| compound | space group | method | remark | net magnetic moment μ [Bohr magnetons per atom] | experiment |
|---|---|---|---|---|---|
| A15 V₃Sn | - | vdW-DF-cx | - | 0.0 | - |
| GdRh₂ | Fd-3m | r²SCAN | - | 2.3 | net moment 2.33 μB/atom (roughly, by magnetic measurements) |
| KFeO₂ | Pbca | vdW-DF-cx | in its own antiferromagnetic order | 0.0 | - |
| C1b MnNiSb | - | r2SCANh | - | 1.4 | saturation moment per atom 1.33 μB (C1_b half-Heusler) |